Calculated properties

According to DFT (LDA), a (110) slab of PrRu₄B₄ (P4₂/n, no. 86) has a work function of 3.32 eV.
According to DFT (r2SCAN), In2Sn5Ir4Te6 (P1) has a volume of 25.0 Å³/atom.
At the DFT (r2SCAN) level, a (30-32) slab of PbGe₂O₆ (P321, no. 150) shows a surface energy of 1.26 J/m2.
At the DFT (r2SCAN) level, VTc (Pm-3m) shows a net magnetic moment of 0.00 μB/atom.
According to DFT (r2SCAN), HfWNi2B2 (Pmn21) has a net magnetic moment of 0.00 μB/atom.
At the DFT (r2SCAN) level, AgPa₃N₄S₂ (R3m, no. 160) shows a density of 8.91 g/cm³, an energy above competing phases of 1 meV/atom and a cohesive energy of 6.49 eV/atom.
At the DFT (r2SCAN) level, AgGe2P3 (Cmc21) shows a theoretical least direct gap of 0.78 eV.
At the derived from AMSET without the carriers' screening of phonons (r²SCAN's bands fitted to HSE06's, with spin-orbit coupling), and from the phonons' Boltzmann equation (r²SCAN) level, Ca3La7Ce3N13 (R3) (temperature: 300) shows a peak figure of merit with electrons at 600 K for the lattice scaled from 300 K of 0.55.
At the DFT (r2SCAN) level, Hf₃TiN₄ (R-3m, no. 166) shows a density of 11.95 g/cm³, an energy above competing phases of 43 meV/atom, a cohesive energy of 7.25 eV/atom and a states at Fermi level of 0.32 per eV per atom.
At the r²SCAN, quasi-harmonic to first order level, YReCo (Imma, no. 74) shows a mean linear thermal expansion at 300 K by r2SCAN of 8.3 10⁻⁶/K, a mean linear thermal expansion from 300 to 1000 K by r2SCAN of 8.6 10⁻⁶/K, a mean Grüneisen parameter at 300 K by r2SCAN of 1.50 and a thermal pressure coefficient at 300 K by r2SCAN of 3.49 MPa/K.
According to Boltzmann equation in the hybrid HSE06, Ga₄TiO₈ (C2/m, no. 12) has a share of the lattice thermal conductivity that is tunnelling between modes at 300 K by the Boltzmann equation in HSE06 of 5.05 %, a ratio of the lattice thermal conductivity in HSE06 at 300 K in the best direction to that in the worst of 3.3, a lattice thermal conductivity in HSE06 at 300 K in the worst direction of 5.27 W/(m K), a mean width of the phonons, as a share of their frequency, in HSE06 at 300 K of 2.4 % and a mean lattice thermal conductivity at 300 K by the Boltzmann equation in HSE06 of 10.19 W/(m K).
At the DFT (r2SCAN) level, BiSn4PTe4 (I4/m) shows a volume of 30.6 Å³/atom.
According to r²SCAN, for the best-conducting or the mean polarisation, Li₁₅MgCu₈Sn₈ (F-43m, no. 216) has an energy of the lowest plasmon for the best-conducting or the mean polarisation of 2.08 eV.
According to DFT (r2SCAN), NaRuO₂ (C2/m, no. 12) has a volume of 10.8 Å³/atom. When NaRuO2 (R-3m) is measured, the volume is 10.84 Å³/atom (diffraction).
According to AMSET without the carriers' screening of phonons (r²SCAN's bands fitted to HSE06's, with spin-orbit coupling), TaCu₃Po₄ (Fmm2, no. 42) has a mobility of electrons at 900 K by AMSET of 13 cm²/(V s), a peak power factor with electrons at 900 K by AMSET of 25.2 μW/(cm K²), a Seebeck coefficient with 10¹⁹ electrons per cm³ at 900 K by AMSET of -545 μV/K, a peak figure of merit with electrons at 900 K for an assumed lattice of 1.39, a mobility of electrons at 900 K by AMSET along the second-best axis of 13 cm²/(V s) and a rate at which polar phonons scatter electrons in the pure crystal at 900 K of 62.8 per ps.
At the r²SCAN+rVV10 level, Tl₂SnTeS₂ (Cmcm, no. 63) shows a volume of 29.9 Å³/atom.
According to DFT-PBEsol, Sc₂Hg₂O (Fd-3m, no. 227) has a bulk modulus of 89 GPa.
According to DFT (r2SCAN), Ca2BiTaO6 (P21) (temperature: 300) has a lattice thermal conductivity in its best direction at 300 K by the Boltzmann equation in r2SCAN of 2.19 W/(m K), a mean lattice thermal conductivity with one isotope of each element at 300 K by the Boltzmann equation in r2SCAN of 2.02 W/(m K), a share of the heat-carrying phonons' scattering that is by four-phonon collisions at 300 K by the Boltzmann equation in r2SCAN of 12.3 %, a free path beyond which half of the heat is carried at 300 K by the Boltzmann equation in r2SCAN of 30.9 nm, a lattice thermal conductivity along a at 300 K by the Boltzmann equation in r2SCAN of 2.15 W/(m K) and a lattice thermal conductivity along b at 300 K by the Boltzmann equation in r2SCAN of 2.01 W/(m K).
According to DFT (r2SCAN), Mg₄Hg₂CdGa (I4/mcm, no. 140) has a density of 6.80 g/cm³, a cohesive energy of 1.61 eV/atom and a states at Fermi level of 0.352 per eV per atom.
According to Boltzmann equation in r²SCAN+U, with H's mass set to 16, MoO(OH) (Pmn2₁, no. 31) (temperature: 300, mass of: H, mass: 16.0) has a mean width of the phonons, as a share of their frequency, at 300 K by the Boltzmann equation in r2SCAN+U, with one element's mass changed of 1.03 %, a share of the lattice thermal conductivity that is tunnelling between modes at 300 K by the Boltzmann equation in r2SCAN+U, with one element's mass changed of 0.67 %, a share of the heat-carrying phonons' scattering that is by four-phonon collisions at 300 K by the Boltzmann equation in r2SCAN+U, with one element's mass changed of 5.8 % and a free path beyond which half of the heat is carried at 300 K by the Boltzmann equation in r2SCAN+U, with one element's mass changed of 65.9 nm.
At the r²SCAN+rVV10 level, HgAl₂Se₂ (R-3m, no. 166) shows a theoretical band gap of 0.30 eV.
At the r²SCAN+rVV10 level, a (100) slab of LiBiO₂ (P2₁/c, no. 14) shows a surface energy of 0.22 J/m2.
According to DFT (r2SCAN), a (110) slab of ZnBe₂N₂ (Cmc2₁, no. 36) has an ionization energy of 6.12 eV.
At the DFT (r2SCAN) level, CuGaTi₂O₆ (C2/m, no. 12) shows a theoretical least direct gap of 1.03 eV.
According to r²SCAN+rVV10, zinc-blende AlP (F-43m) has a shear modulus of 51 GPa and a Young's modulus of 129 GPa.
According to r²SCAN+rVV10, Au₃Sn₂ (R-3m, no. 166) has a shear modulus of 15 GPa and a Young's modulus of 42 GPa.
According to DFT (r2SCAN), ZrTi (Pmma, no. 51) has a volume of 20.4 Å³/atom.
At the strained cells' stresses (r²SCAN) level, Ru₂ZrSi (Fm-3m, no. 225) (temperature: 900, bands: hse06, carriers: holes, doping: 19) shows a longitudinal modulus, as AMSET was given it of 387 GPa.
At the DFT (r2SCAN) level, ScZr₃N₄ (Pm-3m, no. 221) shows a resistivity at 300 K of a square wire 8 nm wide in r2SCAN, with any correction for spin-orbit coupling of 20.2 μΩ cm, a Drude lifetime of the electrons at 300 K in r2SCAN, with any correction for spin-orbit coupling of 6.5 fs, a phonon-limited resistivity at 77 K by Ziman's formula in r2SCAN, with any correction for spin-orbit coupling of 0.96 μΩ cm, a plasma energy in r2SCAN, with any correction for spin-orbit coupling of 7.72 eV, a rise of the phonon-limited resistivity with temperature at 300 K in r2SCAN, with any correction for spin-orbit coupling of 0.446 % per K and a ratio of the highest to the lowest resistivity by direction in r2SCAN, with any correction for spin-orbit coupling of 1.00.
According to DFT (r2SCAN), NbWO₄ (Cmmm, no. 65) has a least plasma energy over polarisations of 3.05 eV, a ratio of the second-greatest to the greatest of the three principal plasma energies of 0.67, a share of sunlight that a flat surface absorbs of 46 %, a transmittance of daylight through a film 10 nm thick of 74 %, a plasmonic quality −ε1/ε2 at 633 nm of 1.42 and a reflectance at 633 nm of 50 %.
According to HSE06, on the structure from r²SCAN+U, of the electrons alone, at long wavelengths, Nb₃VO₅ (P-1, no. 2) has a refractive index in HSE06 of 2.838 and a birefringence in HSE06 of 0.091.
At the DFT (r2SCAN) level, AlTi₂Nb₂N₅ (I4/mmm, no. 139) shows a volume of 9.9 Å³/atom.